Calculated properties

- tetragonal Fe3 Mn3 N2 Sn2 (space group P4̄m2): PET-OMat-S (machine-learned potential) energy of formation -0.14 eV/atom
- monoclinic Al3 B5 N4 P4 (space group Cm): optB88-vdW (remark: doubtful: the average over energy may be far from the value at the Fermi level itself, and can even change the other way) density of states within about 0.4 eV of the Fermi level 0.136 states/eV per atom
- orthorhombic Au1 Pd1 Ta2 (space group Pmmm): MACE-MPA-0 (machine-learned potential) lowest optical phonon at the zone centre (negative if imaginary) 81.04 cm⁻¹
- tetragonal I1 Sb2 Se8 (space group I422): PET-MAD-S 1.6 (machine-learned potential) lowest optical phonon at the zone centre (negative if imaginary) -82.73 cm⁻¹
- rhombohedral Cr1 S2 Tl1 (space group R3m): PW91 net moment 0.72 μB/atom; vs experiment: Cr1 S2 Tl1 (phase not stated): saturation moment per atom 0.497 μB (powder, 3 K)
- PbSnSe2Te, sheet: optB86b-vdW (remark: doubtful: it includes the strain energy of another functional's geometry) energy of formation -0.20 eV/atom
- Li2PbTa2O7 (space group I4/mmm): SevenNet-0 (machine-learned potential) lowest optical phonon at the zone centre (negative if imaginary) -51.24 cm⁻¹
- monoclinic C3 Ta2 Zr1 (space group P2/m): PBEsol density of states within about 0.4 eV of the Fermi level 0.290 states/eV per atom, energy relative to the P21/m order 15.66 meV/atom
- hexagonal O1 Rb1 (space group P6₃/mmc): PBEsol energy relative to the P-62m structure 37.05 meV/atom
- cubic Co1 Mn1 O6 Sr2 (space group Fm3̄m): PBEsol net moment 0.58 μB/atom
- tetragonal Si7 Sn1 (space group P4̄m2), on the lattice of GeSi7: PET-OMat-S (machine-learned potential) elastic constant C44 59.92 GPa, Poisson's ratio (Hill average) 0.287, longitudinal speed of sound in a polycrystal 7.243 km/s, transverse speed of sound in a polycrystal 3.958 km/s, elastic Debye temperature 478.0 K
- orthorhombic C4 Co1 Sc3 (space group Immm), +2% biaxial strain in the (001) plane: SCAN density of states within about 0.2 eV of the Fermi level 0.366 states/eV per atom
- trigonal Au2 In3 Pd1 (space group P3m1), on the lattice of NiAu2In3: r2SCAN (remark: doubtful) density of states within about 0.2 eV of the Fermi level 0.271 states/eV per atom
- tetragonal hafnium titanate (space group I4̄m2): WC computed smallest direct gap 2.511 eV
- orthorhombic Al8 Cu1 Mo2 Ru1 (space group Pmm2), +1% biaxial strain in the (001) plane: r2SCAN lattice constant a 2.809 Å, lattice constant b 4.419 Å, lattice constant c 17.39 Å, density 4.402 g/cm³, mean distance to the nearest neighbour 2.578 Å, shortest distance from Ru to its first shell of neighbours 2.490 Å
- scheelite-type hafnium orthosilicate (space group I4₁/a): TPSS (remark: doubtful: it includes the strain energy of another functional's geometry) energy of formation -3.22 eV/atom; vs experiment: HfSiO4 (I41/amd): formation enthalpy -2050 kJ/mol (powder, 298 K, drop solution calorimetry)
- cubic Ba1 O6 Sr1 Zr2 (space group Fm3̄m): PBE0 (remark: doubtful: it includes the strain energy of another functional's geometry) energy relative to the Amm2 order 3.327 meV/atom
- rhombohedral Hf1 O3 Sn1 (space group R3̄): r2SCAN+rVV10 hole mass (harmonic mean over directions) 0.535 m_e
- orthorhombic Al1 Ga1 Mg1 O4 (space group Imma), -2.4% uniaxial strain along [100]: PBEsol volume 9.9 Å³/atom
- wurtzite zinc(II) selenide, started as wurtzite: Stillinger-Weber (force field) elastic constant C44 25.08 GPa, Poisson's ratio (Hill average) 0.311, longitudinal speed of sound in a polycrystal 4.333 km/s, transverse speed of sound in a polycrystal 2.268 km/s, elastic Debye temperature 266.5 K; vs experiment: ZnSe (F-43m): longitudinal speed of sound 4.37 km/s, transverse speed of sound 2.46 km/s, Debye temperature 273 K (from elastic constants, from measured elastic constants); ZnSe (zinc blende, F-43m): Poisson's ratio 0.28
- monoclinic Ge1 Si2 (space group Cm), +0.75% biaxial strain in the (001) plane: HSE06@PBE computed smallest direct gap 1.145 eV
- trigonal lanthanum yttrium oxide (space group P3m1), at 2.5 GPa: PET-OMat-S (machine-learned potential) lowest optical phonon at the zone centre (negative if imaginary) 115.2 cm⁻¹
- rock-salt silver(I) chloride, +4.5% shear strain between [001] and [110]: PBE mean distance to the nearest neighbour 2.809 Å, shortest distance from Cl to its first shell of neighbours 2.809 Å, longest distance from Cl to its first shell of neighbours 2.809 Å
- AgCu3Co2Bi2 (space group R3m): MACE-MPA-0 (machine-learned potential) elastic constant C44 15.14 GPa
- trigonal O9 Sr3 Ti2 Zr1 (space group P3̄m1), -1.5% uniaxial strain along [0001]: rigid-ion Morse (force field) volume 12.7 Å³/atom
- tetragonal Al4 As1 P3 (space group P4̄m2): AM05 bulk modulus 80 GPa
- rhombohedral Al4 In1 (space group R3̄m): PBE+D3(BJ) density of states within about 0.2 eV of the Fermi level 0.436 states/eV per atom
- tetragonal Ag1 Cu1 In4 (space group I422), +2% uniaxial strain along [001]: r2SCAN (remark: without LO-TO splitting) top optical phonon 170 cm-1
- cubic tungsten (space group Im3̄m): r2SCAN elastic constant C44 152.7 GPa, Poisson's ratio (Hill average) 0.285, longitudinal speed of sound in a polycrystal 5.292 km/s, transverse speed of sound in a polycrystal 2.901 km/s, elastic Debye temperature 382.5 K; vs experiment: C44 151.4 GPa (single crystal), Poisson's ratio 0.28 (bcc), longitudinal speed of sound 5.216 km/s (297 K, isotropic average from single-crystal elastic constants), transverse speed of sound 2.86 km/s (298 K), Debye temperature 400 K (low-temperature value)
- hexagonal Ca1 Co2 Mg9 (space group P6/mmm), +1.6% uniaxial strain along [1-100], other dimensions held: PBEsol density of states within about 0.4 eV of the Fermi level 0.724 states/eV per atom, energy relative to the unstrained cell 1.005 meV/atom, uniaxial stress, positive in tension 0.900 GPa
- CuAu-ordered Ga₂AsP, -4.5% biaxial strain in the (001) plane: WC mean electron mass 0.32 m_e
- orthorhombic Cr2 N3 Nb1 (space group Immm): MACE-MPA-0 (machine-learned potential) (remark: without LO-TO splitting) top optical phonon 482 cm-1